Calculated properties

K2TaBiO6 (P4/mmm), cell parameters taken from K2TaNbO6 | PBE | nearest-neighbor distance averaged over all atoms 2.162 Å | average Bi-site bond length (6 nearest neighbors) 2.049 Å
BiAsSTe2 (R3m) | r2SCAN+rVV10 | V/N 28.6 Å³/atom
In2NBr (R3m), under 4 GPa | PBEsol | a 3.501 Å | c 23.84 Å | mass density 6.371 g/cm3 | nearest-neighbor distance averaged over all atoms 2.474 Å | smallest first-neighbour distance of bromine 2.716 Å | maximum first-shell Br–neighbour separation r_max 2.977 Å
ordered Zn0.5Cd0.5PS3, nanosheet, under an in-plane biaxial strain of +2% | PBE | electron affinity (EA) 4.49 eV
Ga2B2N3As (Pmm2), under 4 GPa | HSE06@PBE | calculated smallest direct gap 2.099 eV
TaWMo2Se8 (P3m1), (0001)-plane biaxial strain: +2%, cell clamped out of plane | PBE+D3(BJ) | calculated band gap 0.00 eV
Ba2CaFeO4 (Pmmm) | SevenNet-0 (machine-learned potential) | bulk modulus 70 GPa
wurtzite SiGe (P63mc) | SevenNet-0 (machine-learned potential) | Hill-averaged shear modulus G_H 32.42 GPa | E_VRH 85.29 GPa | ΔE relative to P3m1 2.12 meV atom⁻¹
2H-WSSe, +1% (0001) biaxial strain | PET-OMAD-S+D3(BJ) (machine-learned potential) | V/N 17.9 Å³/atom
TaSiC2 (P3m1) | MACE-MPA-0 (machine-learned potential) | V/N 12.3 Å³/atom
Pb2AlBiO6 (Fm-3m) | r2SCAN | a 7.999 Å | mass density 9.686 g/cm3 | nearest-neighbor distance averaged over all atoms 2.114 Å | smallest first-neighbour distance of lead 2.829 Å | maximum first-shell Pb–neighbour separation r_max 2.829 Å
ordered Sn0.4375Si0.5625 (R3m), -3% (0001) biaxial strain | GFN1-xTB (tight binding) | strain energy per atom 13.89 meV atom⁻¹ | average in-plane normal stress (+ tensile, − compressive) -2.914 GPa
ilmenite-type LiNbO3, (0001)-plane biaxial strain: -2.25%, cell clamped out of plane | HSE06@PBE | calculated smallest direct gap 5.881 eV; vs experiment: unstrained LiNbO3 (R3c): smallest direct gap 4.12 eV (optical absorption)
Sr2CaSn3O9 (P4/mmm), at 4.5 GPa | PBEsol | m_e* 0.22 m₀
In4NPAs2 (R3m) | PBEsol | density of states N(E) averaged over approximately E_F ± 0.2 eV 0.094 states/eV per atom
YInAlN3 (P2_1) | MACE-MPA-0 (machine-learned potential) | Hill-averaged shear modulus G_H 50.69 GPa | E_VRH 134.1 GPa
ordered Na0.5Li0.5Ta0.5Nb0.5O3 (R3), +0.75% (0001) biaxial strain | vdW-DF-cx | V/N 11.6 Å³/atom
ZrSiO4 (F-43m), -1.5% (110) biaxial strain | PBEsol | calculated smallest direct gap 5.005 eV
Bi-IV, -0.75% (100) biaxial strain | PBEsol | density of states N(E) averaged over approximately E_F ± 0.2 eV 0.530 states/eV per atom | average in-plane normal stress (+ tensile, − compressive) -0.649 GPa
1T-VTe2 (P-3m1), +1% uniaxial strain along [0001] | r2SCAN+rVV10 | magnetization M 0.43 μ_B/atom
La2ScTaO7 (Cmmm) | MACE-MPA-0 (machine-learned potential) | lowest optical phonon frequency at Γ (imaginary shown as negative) -235.9 cm⁻¹
ordered In0.375Ga0.625N (Pm), +1.5% (001) biaxial strain | PW91 | calculated smallest direct gap 0.543 eV
Pb2Si (Imm2), under 4 GPa | LDA | density of states N(E) averaged over approximately E_F ± 0.2 eV 0.098 states/eV per atom
Si4Ge3Sn (Cm), +2.4% uniaxial strain along [010] | GFN1-xTB (tight binding) | strain energy per atom 4.054 meV atom⁻¹ | tension-positive uniaxial stress 2.224 GPa
Pb2TiRuO6 (P4/mmm) | SevenNet-0 (machine-learned potential) | Hill-averaged shear modulus G_H 66.25 GPa | E_VRH 175.8 GPa | C11 264.0 GPa | C12 131.7 GPa | C13 124.1 GPa | C33 237.6 GPa
24R-SiC (R3m), +2.4% (0001) biaxial strain | LDA | average in-plane normal stress (+ tensile, − compressive) 13.28 GPa
Ag6Cu6Sn3Sb (Pmm2), -4.5% (001) biaxial strain | PBEsol | maximum first-shell Ag–neighbour separation r_max 3.401 Å | strain along the (001) plane normal 7.990 %
LaBiAl2O6 (R32) | PBE | harmonic average of the effective mass of holes over crystal directions 1.859 m₀
Pt2Pd3Ge2Sn3 (P3m1), at 6 GPa | PBEsol | density of states N(E) averaged over approximately E_F ± 0.2 eV 0.444 states/eV per atom
MnFe4 (R-3m) | MACE-MPA-0 (machine-learned potential) | ΔH_f 0.08 eV/atom
ordered W0.5Mo0.5GeSi (Amm2), +0.5% (001) biaxial strain | PET-MAD-S 1.6 (machine-learned potential) | V/N 14.3 Å³/atom
ordered Mg0.5Zn0.5O (P-4m2), +1% (001) biaxial strain | HSE06@PBE | calculated smallest direct gap 3.591 eV; vs experiment: Mg0.5Zn0.5O (alloy, P63mc): band gap 4.5 eV (film)